Calculated properties

Compound; Space group; System; Method; Remark; Result; lab value
Ti2Nb2IrCu; P4/mmm; -; r2SCAN+SOC; -; ΔHf -0.3 eV/atom; -
Cl1 Cu1 La1 Nb2 O7; P4/mmm, No. 123; -; r2SCAN; -; "lattice constant a 3.863 Å; lattice constant c 11.77 Å; density 5.064 g cm⁻³; mean nearest-neighbour distance 2.045 Å"; a = 3.884, c = 11.736 Å (powder, neutron diffraction)
O3 Y4; R-3m, No. 166; at p = 4 GPa; SevenNet-0 (machine-learned potential); -; cell volume per atom 16 Å3/atom; -
Ba3FeSn2O9; P-3m1; at 5 GPa; r2SCAN; -; "lattice constant a 5.703 Å; lattice constant c 6.996 Å; density 7.155 g cm⁻³; mean nearest-neighbour distance 2.155 Å; minimum first-shell coordination distance d_min of O 1.951 Å; distance from oxygen to the furthest atom in its first coordination sphere 2.066 Å"; -
C7H9NO2S; P1; -0.75% biaxial strain in the (100) plane; HSE06+D3(BJ); -; theoretical smallest direct gap 5.132 eV; -
C2 Cl4 N3 P1; Cmcm, No. 63; biaxial ε∥ = -1.5%, (010) plane; HISS; -; theoretical smallest direct gap 5.480 eV; -
RhBiS; P213; at 3 GPa; r2SCAN; doubtful; me* 0.47 m_0; -
Mn5MoSi2; P-4m2; -; r2SCAN; doubtful: it includes the strain energy of another functional's geometry; ΔHf 0.0 eV/atom; -